When monoclinic GePb3C3Sn (Cm) is calculated with PET-OMat-S (machine-learned potential), the shear modulus (Hill average) is 42.57 GPa, the Young's modulus (Hill average) is 106.2 GPa, the highest zone-centre vibration of the computed cell is 512.8 cm⁻¹, the Poisson's ratio (Hill average) is 0.247, the longitudinal speed of sound in a polycrystal is 3.924 km/s and the transverse speed of sound in a polycrystal is 2.276 km/s.

We ran SOGGA on monoclinic NaLiCoSnO4 (P2/m) and found that its density of states within about 0.4 eV of the Fermi level is 0.368 states/eV per atom, its spin polarisation near the Fermi level is -87.60 % and its largest spin moment on one atom is 2.555 μB.

We ran r2SCAN on orthorhombic V5Pt (Cmmm) (fixed V5Ni cell) and found that its calculated band gap is 0.00 eV.

We ran PBEsol on rhombohedral CuNiSi4 (R-3m) and found that its density of states within about 0.2 eV of the Fermi level is 0.305 states/eV per atom, its shear modulus (Hill average) is 23.17 GPa, its Young's modulus (Hill average) is 65.81 GPa, its elastic constant C11 is 179.9 GPa, its elastic constant C12 is 113.3 GPa and its elastic constant C13 is 123.0 GPa.

We ran LDA on TaZn3 (P4/mmm) and found that its volume is 14.0 Å³/atom.

We ran HSE06 on tetragonal Nb2In (I4/mmm) and found that its volume is 19.2 Å³/atom.

We ran GAM on cubic TiMnCoGe (F-43m) (remark: without LO-TO splitting) and found that its top optical phonon is 311 cm-1.

When LuCuSi (P63mc) (+2% biaxial strain in the (0001) plane) is calculated with r2SCAN, the volume is 17.3 Å³/atom. As measured, unstrained LuCuSi (P63/mmc) has a volume of 17.33 Å³/atom (diffraction).

When cubic Pd4SnBi (F-43m) (fixed Ag4SnBi cell) is calculated with PBEsol+DMFT, the largest lasting moment of a d shell in the paramagnet is 0.063 μB, the largest instantaneous moment of a d shell is 0.672 μB and the mass enhancement of the quasiparticles is 1.086.

We ran r2SCAN on orthorhombic InAlPSb (P222_1) and found that its bulk modulus is 62 GPa.

We ran HSE06 on tetragonal TiSiO4 (I4_1/a) and found that its calculated band gap is 4.16 eV.

When rhombohedral Zr3N4 (R-3m) (+0.8% (0001) biaxial strain) is calculated with HSE06, the calculated band gap is 1.97 eV. Experimentally, unstrained Zr3N4 (cubic Th3P4 type, I-43d) has a band gap of 1.6 eV (direct; spectroscopy combined with theory, soft X-ray spectroscopy).

We ran PET-MAD-S 1.6 (machine-learned potential) on MgY2 (P4/mmm) and found that its volume is 29.8 Å³/atom.

We ran r2SCAN on hcp Fe and found that its volume is 9.9 Å³/atom. As measured, Fe (Im-3m) has a volume of 11.73 Å³/atom (diffraction).

We ran PET-OMat-S (machine-learned potential) on cubic Mo3Ni (Pm-3n) and found that its longitudinal speed of sound in a polycrystal is 5.954 km/s, its transverse speed of sound in a polycrystal is 2.928 km/s and its elastic Debye temperature is 401.3 K.

When orthorhombic BaAsF (Cmcm) (+1% (001) biaxial strain) is calculated with PET-MAD-S 1.6 (machine-learned potential), the lowest optical phonon at the zone centre (negative if imaginary) is 66.19 cm⁻¹.

When Zn3SeTe2 (I-4m2) is calculated with LDA, the energy of formation is -0.34 eV/atom.

When Cs2Mg2AsSb (P4mm) is calculated with WC, the calculated band gap is 0.96 eV.

We ran HSE06 on Hf3NbCN3 (P4/mmm) and found that its density of states within about 0.2 eV of the Fermi level is 0.267 states/eV per atom.

We ran r2SCAN+D3(BJ) on LuAlCl6 (C2) and found that its lowest optical phonon at the zone centre (negative if imaginary) is 57.47 cm⁻¹.

When ScTlGeI6 (P312) is calculated with PBEsol, the calculated smallest direct gap is 2.131 eV.

We ran HSE06 on CaZrN2 (P4/nmm) and found that its calculated smallest direct gap is 2.557 eV.

We ran PBEsol on rhombohedral MnPtO3 (R-3) and found that its calculated band gap is 0.58 eV.

We ran PET-MAD-S 1.6+D3(BJ) (machine-learned potential) on MgV2O6 (C2/m) (+0.8% biaxial strain in the (001) plane) and found that its volume is 12.7 Å³/atom. Experimentally, unstrained MgV2O6 (C2/m) has a volume of 11.28 Å³/atom (diffraction).

We ran LDA on tetragonal NaLiS (P4/nmm) and found that its calculated smallest direct gap is 3.192 eV.

When monoclinic ZnAlSiN3 (P2_1) is calculated with r2SCAN+rVV10, the volume is 10.3 Å³/atom.

When cubic ZrAg2In (F-43m) is calculated with LDA, the volume is 18.3 Å³/atom.

We ran r2SCAN+rVV10 on L12 NbRu3 (Pm-3m) and found that its volume is 14.5 Å³/atom.

When Hf4VS6Se4 (P3m1) is calculated with optB88-vdW (remark: doubtful: it includes the strain energy of another functional's geometry), the energy of formation is -1.46 eV/atom.

When half-Heusler TaIrGe is calculated with PET-OMat-S (machine-learned potential), the longitudinal speed of sound in a polycrystal is 4.510 km/s, the transverse speed of sound in a polycrystal is 2.001 km/s and the elastic Debye temperature is 255.5 K.

We ran r2SCAN on monoclinic SnSi3CGe3 (Pm) and found that its mean distance from Si to its nearest neighbour is 2.190 Å and its mean distance from Sn to its nearest neighbour is 2.240 Å.

We ran HSE06 on Mo3Co (Pm-3n) (on the lattice of Mo3Al) and found that its net moment is 0.70 μB/atom.